compound; symmetry; system; method; remark; result; measured
Cd4SeS3; No. 215; -; r2SCAN; -; calculated direct band gap 1.381 eV; -
TiSSe; P-6m2; on the lattice of MoSSe; optB88-vdW; -; calculated band-gap energy 0.0 eV; -
MgTiO3; No. 99; under 15 GPa; rigid-ion Morse (force field); doubtful: it relaxed to a cell whose proportions differ from the given one's by over 8%; atomic volume 11 Å^3/atom; MgTiO3 (R-3) at ambient pressure: volume = 10.26 Å³/atom (diffraction)
B2 ScAl; No. 221; -; PBE; -; bulk modulus B 76 GPa; -
alpha-Sn; -; -; r2SCAN; -; atomic volume 35 Å^3/atom; volume = 34.19 Å³/atom (diffraction)
Mo3S4Se2; -; 2D form; HSE06@PBE; doubtful; electron affinity (EA) 3.8 eV; -
Ba2ScNbO6; P4/mmm; -3% biaxial strain in the (001) plane; PBEsol; -; atomic volume 13 Å^3/atom; -
B1 AgCl; -; under biaxial strain of +1% in the (001) plane; LDA; -; "lowest Γ-point phonon frequency excluding acoustic modes (imaginary reported as negative) 116.2 cm^-1; ε∞ (isotropic average) 5.815; zero-frequency electronic refractive index (directional average) 2.411"; "unstrained AgCl (Fm-3m): refractive index = 2.07 (printed as n_e); unstrained AgCl (NaCl type, Fm-3m): electronic permittivity = 4.04"
CoFe; No. 12; -; EAM (force field); -; atomic volume 11 Å^3/atom; CoFe (Pm-3m): volume = 11.66 Å³/atom (diffraction)
Ga2S2Te; No. 109; -; PBE0@PBE; -; calculated band-gap energy 3.6 eV; -
zinc-blende SiGe; -; -; PBE; -; atomic volume 22 Å^3/atom; -
Ba2ZrNbO6; No. 123; +2% uniaxial strain parallel to [100]; PBE; -; "electronic density of states near the Fermi level (within about 0.2 eV) 0.233 states/eV per atom; strain-induced change in total energy 4.259 meV atom⁻¹; uniaxial stress σ (positive in tension) 4.558 GPa"; -